| compound | symmetry | case | measured | functional | remark | result |
|---|---|---|---|---|---|---|
| CSiO₄ | P321, No. 150 | - | - | DFT-PBEsol | - | volume 11.4 Å³ per atom |
| HfZr₂TiO₈ | P4̄m2, No. 115 | - | - | DFT-PBE | - | formation energy -3.29 eV per atom |
| tungsten dioxydichloride | Pmc2₁, No. 26 | -2% axial strain in the [100] direction | - | r²SCAN+rVV10 | doubtful | hole mass (harmonic mean over directions) 1.644 m_e |
| KH₂PO₃Te | Cm, No. 8 | - | - | DFT-r2SCAN | - | lattice constant a 6.696 Å; lattice constant b 6.447 Å; lattice constant c 6.437 Å; density 3.118 g/cm³; mean distance to the nearest neighbour 1.555 Å; β of the conventional cell 108.3 ° |
| In₂S₂Te | I4₁md, No. 109 | - | - | optB86b-vdW | - | calculated smallest direct gap 1.554 eV |
| vanadium monocarbide | P6̄m2, No. 187 | under biaxial strain of +1% in the (0001) plane | - | DFT (LDA) | - | net magnetic moment 0.00 μB per atom |
| Ag2PdSn | Pm | -0.5% biaxial strain in the (100) plane | - | DFT-r2SCAN | - | density of states within about 0.2 eV of the Fermi level 0.344 states/eV per atom; energy relative to the unstrained cell 0.357 meV/atom; mean in-plane stress, positive in tension -0.736 GPa |
| spinel tin(IV) nitride | Fd3̄m, No. 227 | - | density = 7.42 g/cm³ (γ, spinel), a = 9.033 Å (powder X-ray diffraction) | DFT-PBE | - | density 7.167 g/cm³; mean distance to the nearest neighbour 2.147 Å; lattice constant a 9.142 Å; mean distance from the Sn site to its first shell of neighbours 2.185 Å |
| Ga4As3Bi | P-4m2 | - | - | rev-vdW-DF2 | doubtful: it includes the strain energy of another functional's geometry | formation energy -0.18 eV per atom |
| Bi₂FeAlO₆ | P4/mmm, No. 123 | at p = 8 GPa | - | PBEsol+U | doubtful | largest spin moment on one atom 4.317 μB |
| K₅Sr₂Bi₃ | I4/mmm, No. 139 | - | - | PET-OMat-S (machine-learned potential) | - | volume 45.4 Å³ per atom |
| Ga₈SnGeO₁₆ | P1̄, No. 2 | under biaxial strain of -3% in the (010) plane | - | PBEsol+D3 | - | mean electron effective mass 0.27 electron masses |
| TiCrC₂ | R3̄m, No. 166 | - | - | DFT (LDA) | doubtful: it includes the strain energy of another functional's geometry | formation energy -0.45 eV per atom |
| TiPt2PdSi4 | Pm | - | - | TPSS | - | calculated band gap 0.00 eV |
| TaNbO₅ | Pm, No. 6 | +2% axial strain in the [001] direction | - | PET-OMat-S (machine-learned potential) | - | volume 14.3 Å³ per atom |
| Sr₂Pt₅Cd₅ | P6̄m2, No. 187 | - | - | DFT-PBE | - | lattice constant a 5.692 Å; lattice constant c 9.244 Å; density 10.97 g/cm³; mean distance to the nearest neighbour 2.877 Å |
| CoFe | R3̄m, No. 166 | - | CoFe (CuZn type, Pm-3m): ordered moment = 3 μB (for Fe, ordered state) | DFT-PBEsol | - | mean Fermi velocity 2.758 10⁵ m/s; largest spin moment on one atom 2.361 μB; energy relative to the Cmmm structure 63.55 meV/atom |
| C₂SiN₄ | I4̄2d, No. 122 | - | - | DFT-PBEsol | - | volume 6.9 Å³ per atom |
| Fe₂CoNi | P6̄m2, No. 187 | - | - | EAM (force field) | - | volume 11.3 Å³ per atom |
| In₃GaTe₂Se₂ | P3m1, No. 156 | - | - | r²SCAN+rVV10 | - | volume 31.2 Å³ per atom |
| VSnO₄ | Pnc2, No. 30 | - | - | DFT-PBE | - | largest spin moment on one atom 0.982 μB |
| cuprite (dicopper oxide) | - | - | volume = 12.96 Å³/atom (diffraction) | DFT-PBE | - | volume 13.4 Å³ per atom |
| cubic zirconium oxide | Fm3̄m, No. 225 | - | - | r²SCAN+rVV10 | - | mean electron effective mass 0.84 electron masses |
| HfNi₂Si₂ | I4/mmm, No. 139 | under biaxial strain of +1% in the (001) plane | - | DFT-r2SCAN | - | volume 13.5 Å³ per atom |
| CaZn2P2 | P-3m1 | +1.5% biaxial strain in the (11-20) plane | - | GW (G₀W₀@PBEsol) | - | calculated smallest direct gap 1.689 eV |
| SnMgO₂ | P4mm, No. 99 | - | - | DFT (LDA) | - | volume 16.4 Å³ per atom |
| Sc₂AlP₃ | P6̄m2, No. 187 | - | - | LDA (VWN) | - | density of states within about 0.2 eV of the Fermi level 0.194 states/eV per atom |
| CuAu-ordered Ga₀.₅Al₀.₅N | - | under uniaxial strain of -3% in the [001] direction, other dimensions fixed | - | PET-OMat-S (machine-learned potential) | - | lowest optical phonon at the zone centre (negative if imaginary) 257.0 cm⁻¹ |
| SnSb₂Te₄ | - | ultrathin sheet | - | HSE03 | - | calculated band gap 0.85 eV |
| InCu₇O₄ | C2/m, No. 12 | - | - | LDA+U | doubtful | hole mass (harmonic mean over directions) 1.445 m_e |
| Mg₆As₃Bi | R3̄m, No. 166 | under biaxial strain of +1.5% in the (0001) plane, other dimensions fixed | - | PET-OMat-S (machine-learned potential) | - | energy relative to the unstrained cell 3.605 meV/atom; mean in-plane stress, positive in tension 1.455 GPa |
| Ga₄AsSb₂P | Pm, No. 6 | - | - | PET-OMat-S (machine-learned potential) | without LO-TO splitting | highest zone-center phonon frequency 314 cm⁻¹ |